PBE gives hexagonal Zr3Sn3N8 (space group P-6, No. 174) (at 10 GPa) a volume of 16 Å³ per atom.

PBE predicts that hexagonal BiCu (space group P63/mmc, No. 194) (remark: without LO-TO splitting) has a top optical phonon of 186 cm⁻¹.

r²SCAN gives rhombohedral In2GeGa2Te5 (space group R3m, No. 160) a density of states within about 0.2 eV of the Fermi level of 0.389 states/eV per atom.

PBE+U predicts that rhombohedral CaMn2B2O7 (space group R32, No. 155) has a lattice constant a of 5.017 Å and a lattice constant c of 24.69 Å.

LDA predicts that monoclinic TiV3O8 (space group C2/m, No. 12) (+1.5% shear strain between [100] and [010]) has a density of states within about 0.4 eV of the Fermi level of 0.566 states/eV per atom, a spin polarisation near the Fermi level of 56.49 % and a largest spin moment on one atom of 0.872 μB.

PBEsol gives β-tin (-1% biaxial strain in the (001) plane) a density of states within about 0.2 eV of the Fermi level of 0.458 states/eV per atom, a mean Fermi velocity of 12.96 10⁵ m/s, an energy relative to the unstrained cell of 2.076 meV/atom and a mean in-plane stress, positive in tension of -1.338 GPa.

rev-vdW-DF2 gives orthorhombic ordered W0.25Mo0.75Te2 (space group Imm2, No. 44) (-1.2% uniaxial strain along [010]) a hole mass (harmonic mean over directions) of 1.436 m_e, an energy relative to the unstrained cell of 0.632 meV/atom and a uniaxial stress, positive in tension of -0.602 GPa.

r2SCAN+rVV10 gives hexagonal boron arsenide (BAs) (space group P63/mmc, No. 194) (+0.5% biaxial strain in the (0001) plane) a volume of 19 Å³ per atom. In the lab, unstrained BAs (F-43m) shows a volume of 13.63 Å³/atom (diffraction).

PBE gives monoclinic Ga2Al2SbAs3 (space group Cm, No. 8) an energy of formation of -0.3 eV per atom.

CHGNet 0.3.0 (machine-learned potential) gives orthorhombic ordered GaAs0.75Sb0.25 (space group Pmm2, No. 25) a volume of 25 Å³ per atom.

RPBE gives orthorhombic AuBiF4 (space group Cmmm, No. 65) (remark: doubtful: it relaxed to a cell whose proportions differ from the given one's by over 8%) a volume of 20 Å³ per atom.

PBE gives tetragonal barium titanate (+1% biaxial strain in the (110) plane) an energy relative to the unstrained cell of 1.687 meV/atom and a mean in-plane stress, positive in tension of 2.223 GPa.

SevenNet-l3i5 (machine-learned potential) predicts that tetragonal Ti4Co5Pt (space group P4/mmm, No. 123) (+1% biaxial strain in the (001) plane) has a volume of 13 Å³ per atom.

PBE gives orthorhombic IrPtSi2 (space group Pmc21, No. 26) (on the lattice of IrNiSi2) a mean distance to the nearest neighbour of 2.371 Å and a mean distance from the Pt site to its 10 nearest neighbours of 2.603 Å.

SevenNet-0 (machine-learned potential) gives rhombohedral KLaTe2 (space group R-3m, No. 166) an energy of formation of -1.5 eV per atom.

PBE gives rhombohedral PrTiO3 (space group R-3c, No. 167) (-1% biaxial strain in the (0001) plane) a strain normal to the (0001) plane of 0.940 %.

PBEsol gives cubic nickel (Ni) (space group Fm-3m, No. 225) a mean distance to the nearest neighbour of 2.448 Å, a lattice constant a of 3.462 Å and a mean distance from the Ni site to its 12 nearest neighbours of 2.448 Å. Experimentally, Ni (Fm-3m) has a = 3.52 Å.

PBEsol predicts that rutile GeO2 (space group P42/mnm) (-1% biaxial strain in the (001) plane) has a lowest optical phonon at the zone centre (negative if imaginary) of 148.2 cm⁻¹, a mean electronic relative permittivity of 4.366 and a long-wavelength refractive index (mean over directions) of 2.090. When unstrained GeO2 (P42/mnm) is measured, the electronic permittivity is 4.1 (in the basal plane). When unstrained GeO2 (tetragonal, rutile, P42/mnm) is measured, the refractive index is 2.05.

PW91 gives Nb2GeSn (space group P-6m2) a density of states within about 0.2 eV of the Fermi level of 0.664 states/eV per atom and a mean Fermi velocity of 3.363 10⁵ m/s.

GLLB-SC predicts that trigonal SnPtS3Se (space group P3m1, No. 156) (+0.8% biaxial strain in the (0001) plane) has a theoretical band gap of 1.0 eV.

PBE predicts that rhombohedral SnTi5N8 (space group R-3m, No. 166) has a hole mass (harmonic mean over directions) of 0.593 m_e.

PBE predicts that cubic NiNbMo2 (space group Fm-3m, No. 225) (on the lattice of TiNbMo2) has a bulk modulus of 152 GPa.

PBE predicts that ZrHf3Si4 (space group Pmm2) (at 9 GPa) has a density of states within about 0.2 eV of the Fermi level of 0.410 states/eV per atom.

LDA (VWN) gives tetragonal Tl2CsScF6 (space group I4/m, No. 87) a theoretical smallest direct gap of 4.073 eV.